Calculations on FeIn in Pm$\bar{3}$m with SevenNet-0 (machine-learned potential) yield a volume per atom of 16.5 Å³ per atom.
Calculations on Ti$_3$IrRh$_2$ in P4/mmm with HISS yield a volume per atom of 14.6 Å³ per atom.
With GGA-PBEsol, we obtain for Hf4NbVC6 in C2/m a volume per atom of 11.4 Å³ per atom.
Calculations on CaCd$_2$ZnSe$_4$ in R3m (pressurized to 2 GPa) with HSE yield a volume per atom of 27.9 Å³ per atom.
With DFT-LDA, we obtain for LaY$_2$NO$_2$ in P$\bar{3}$m1 a volume per atom of 14.3 Å³ per atom.
Calculations on LaYCo in Immm (under uniaxial strain of +1.6% in the [100] direction) with GGA-PBEsol yield a volume per atom of 24.8 Å³ per atom.
Calculations on YSH in P$\bar{6}$m2 (+1.6% isotropic strain within the (11$\bar{2}$0) plane) with r²SCAN yield a volume per atom of 15.5 Å³ per atom.
Calculations on Al3BN3P in P3m1 with PBEsol+D3 yield a volume per atom of 10.9 Å³ per atom.
Calculations on Sc$_2$PdSi$_2$ in P4/mbm with PET-OMAD-S (machine-learned potential) yield a volume per atom of 16.5 Å³ per atom.
With GGA-PBEsol, we obtain for γ-titanium aluminide in P4/mmm a volume per atom of 15.8 Å³ per atom.
Calculations on omega-titanium with SCAN+rVV10 yield a volume per atom of 16.8 Å³ per atom. In the lab, Ti (P63/mmc) shows a volume of 17.66 Å³/atom (diffraction).
Calculations on La$_2$PtPdP$_2$ in P$\bar{6}$m2 (+2% isotropic strain within the (0001) plane) with SOGGA yield a volume per atom of 20.6 Å³ per atom.
Calculations on Ca$_2$SnGeSe$_4$ in P2/m (-1.5% isotropic strain within the (001) plane) with DFT-LDA yield a volume per atom of 24.0 Å³ per atom.
With DFT-LDA, we obtain for cobalt aluminide in P4/mmm a volume per atom of 11.0 Å³ per atom.
Calculations on ordered Sc$_{0.5}$Al$_{0.5}$N in I4$_1$/amd (-1.5% isotropic strain within the (110) plane) with PET-OMat-S (machine-learned potential) yield a volume per atom of 9.9 Å³ per atom.
With GGA-PBEsol, we obtain for trigonal BaSi2 in P-3m1 (+2.4% uniaxial strain along [0001]) a volume per atom of 25.0 Å³ per atom. Experiment gives unstrained BaSi2 (P-3m1) a volume of 25.20 Å³/atom (diffraction).